Calculated properties

Formula	Symmetry	System	Method	Remark	Volume per atom [Å³/atom]	measured
HfRuTi$_{2}$O$_{8}$	P2, no. 3	-	PET-OMat-S (machine-learned potential)	-	12.4	-
3C-silicon carbide	F$\bar{4}$3m, no. 216	under 5 GPa pressure	PW91	-	10.3	SiC (F-43m) at ambient pressure: volume 10.35 Å³/atom (diffraction)
ZrSnCl6	P-31m	-	rev-vdW-DF2	-	30.3	-
Ge2SSe	R-3m	at 2 GPa	DFT (PBEsol)	-	19.7	-
Mo6PtAl	Pm-3	-3% uniaxial strain along [110]	DFT (PBEsol)	-	14.9	-
zinc-blende copper(I) bromide	-	under biaxial strain of +3% in the (001) plane	GFN1-xTB (tight binding)	-	24.8	unstrained CuBr (F-43m): volume 23.03 Å³/atom (diffraction)
TiSiTaC3	Imm2	-	DFT (PBE)	-	12.7	-
Ta3NbRu4	I4/mmm	-	DFT (PBEsol)	-	15.6	-
CrMn$_{3}$Zn$_{4}$	P4/mmm, no. 123	-	DFT (PBEsol)	not the ground state	12.9	-
In3AlAs3P	R3m	-	GFN1-xTB (tight binding)	-	25.4	-
Y$_{6}$TaNbO$_{14}$	C2/m, no. 12	under biaxial strain of -0.75% in the (010) plane	DFT (PBE)	-	13.3	-
Al$_{4}$P$_{3}$As	Cm, no. 8	[010] axis strained uniaxially by -1.2%	DFT (PBE)	-	21.4	-
AlGa$_{2}$As$_{3}$	P3m1, no. 156	-	DFT (r2SCAN)	-	22.8	-
CsCl-type AuZn	-	-	DFT-LDA	-	14.8	volume 15.48 Å³/atom (diffraction)
GaBO$_{2}$Se	Ima2, no. 46	-	DFT (PBEsol)	-	14.3	-
cesium hexafluorosilicate (Cs$_{2}$SiF$_{6}$)	Fm$\bar{3}$m, no. 225	[111] axis strained uniaxially by -1%	DFT (PBEsol)	-	19.2	unstrained Cs2SiF6 (Fm-3m): volume 19.52 Å³/atom (diffraction)